Computed values

ordered Cs0.5Rb0.5Se (space group Pmc2_1) was studied in r²SCAN, where its lowest q = 0 optical phonon frequency ν_opt (minus sign if imaginary) equals 31.46 cm^-1, its one-third of the trace of the high-frequency dielectric tensor equals 4.003 and its polarization-averaged long-wavelength refractive index equals 2.001.
Within r²SCAN, chalcopyrite copper aluminium disulphide is found to have a lowest q = 0 optical phonon frequency ν_opt (minus sign if imaginary) of 82.29 cm^-1, a one-third of the trace of the high-frequency dielectric tensor of 5.996, a polarization-averaged long-wavelength refractive index of 2.449 and an extraordinary minus ordinary refractive index of -0.021. Measurements on CuAlS2 (I-42d) find a refractive index of 2.4 (chalcopyrite).
AuAsCO (space group P2_1/m) (using the AgAsCO cell parameters) was studied in r2SCAN+D3(BJ), where its lowest q = 0 optical phonon frequency ν_opt (minus sign if imaginary) equals 36.18 cm^-1.
Within r²SCAN, Sr2SH2 (space group I4/mmm) is found to have a lowest q = 0 optical phonon frequency ν_opt (minus sign if imaginary) of 96.07 cm^-1.
KAsF6 (space group R-3) was studied in PBEsol (remark: doubtful: the cell may not be fully relaxed), where its lowest q = 0 optical phonon frequency ν_opt (minus sign if imaginary) equals 30.82 cm^-1.
V5Pd (space group Cmmm) (3 GPa) was studied in MACE-MPA-0 (machine-learned potential), where its lowest q = 0 optical phonon frequency ν_opt (minus sign if imaginary) equals 112.3 cm^-1.
Within HSE12, Cd2ScPd2 (space group C2/m) is found to have a lowest q = 0 optical phonon frequency ν_opt (minus sign if imaginary) of 66.50 cm^-1.
Sc2CH2 (space group P-3m1) was studied in AM05, where its lowest q = 0 optical phonon frequency ν_opt (minus sign if imaginary) equals 220.3 cm^-1.
Within MACE-MPA-0 (machine-learned potential), MgPb2SnS4 (space group C2/m) (3 GPa) is found to have a lowest q = 0 optical phonon frequency ν_opt (minus sign if imaginary) of 47.96 cm^-1.
TbZnSn2 (space group P4/nmm) was studied in PBEsol, where its lowest q = 0 optical phonon frequency ν_opt (minus sign if imaginary) equals 58.53 cm^-1.
FrLuTe2 (space group P6_3/mmc) was studied in PET-MAD-S 1.6 (machine-learned potential), where its lowest q = 0 optical phonon frequency ν_opt (minus sign if imaginary) equals 21.68 cm^-1.
CdZn2Se2Te (space group P3m1) was studied in PET-OMat-S (machine-learned potential), where its lowest q = 0 optical phonon frequency ν_opt (minus sign if imaginary) equals 34.49 cm^-1.
Within r²SCAN, La2NiSn (space group R3m) is found to have a lowest q = 0 optical phonon frequency ν_opt (minus sign if imaginary) of 74.08 cm^-1.
Within r²SCAN, Ba6Sr2MgCa3 (space group Imm2) (uniaxial strain ∥ [100]: +1.5%, transverse dimensions constant) is found to have a lowest q = 0 optical phonon frequency ν_opt (minus sign if imaginary) of 21.94 cm^-1.
Hf2RhGa (space group P4/mmm) was studied in PET-OMAD-S (machine-learned potential), where its lowest q = 0 optical phonon frequency ν_opt (minus sign if imaginary) equals 84.87 cm^-1.
barium zinc oxide (space group P3_121) was studied in r²SCAN, where its lowest q = 0 optical phonon frequency ν_opt (minus sign if imaginary) equals 75.96 cm^-1, its Tr(κ_L)/3 at 300 K equals 2.833 W/m-K, its κ_lat ⊥ c at 300 K equals 2.676 W/m-K, its κ_L along the c axis at 300 K equals 3.148 W/m-K and its isotropic average of the lattice thermal conductivity tensor at 300 K in the absence of isotopic disorder equals 2.842 W/m-K.
In3GaP2Sb2 (space group Cm) (3 GPa) was studied in SG4, where its lowest q = 0 optical phonon frequency ν_opt (minus sign if imaginary) equals 19.45 cm^-1.
Within PET-OMat-S (machine-learned potential), CrSnO2 (space group P6_3/mmc) is found to have a lowest q = 0 optical phonon frequency ν_opt (minus sign if imaginary) of 40.84 cm^-1.
Within PBEsol, Ba2ZrSnO6 (space group Fm-3m) (4 GPa) is found to have a lowest q = 0 optical phonon frequency ν_opt (minus sign if imaginary) of 50.10 cm^-1, a Tr(κ_L)/3 at 300 K of 7.316 W/m-K and an isotropic average of the lattice thermal conductivity tensor at 300 K in the absence of isotopic disorder of 7.400 W/m-K.
TiMnCoGe (space group F-43m) was studied in WC, where its lowest q = 0 optical phonon frequency ν_opt (minus sign if imaginary) equals 234.5 cm^-1.
AuBiS2 (space group R-3m) (-1.5% biaxial strain in the (0001) plane) was studied in HSE06, where its lowest q = 0 optical phonon frequency ν_opt (minus sign if imaginary) equals 38.76 cm^-1.
Within PBEsol, dilithium oxide (space group P4_2/mnm) (-3.6% equibiaxial strain in (110), other strain components zero) is found to have a lowest q = 0 optical phonon frequency ν_opt (minus sign if imaginary) of 113.3 cm^-1, a one-third of the trace of the high-frequency dielectric tensor of 3.066 and a polarization-averaged long-wavelength refractive index of 1.751. Measurements on unstrained Li2O (Fm-3m) find an electronic permittivity of 2.68 (infrared reflectivity). Measurements on unstrained Li2O (antifluorite (C1), Fm-3m) find a refractive index of 1.644 (at 589 nm).
Rb2ThCl4IBr (space group Cm) (using the Cs2ThCl4IBr cell parameters) was studied in HSE06, where its lowest q = 0 optical phonon frequency ν_opt (minus sign if imaginary) equals 11.29 cm^-1.
La2Ni8SiGe (space group Immm) was studied in PBEsol, where its lowest q = 0 optical phonon frequency ν_opt (minus sign if imaginary) equals 73.28 cm^-1.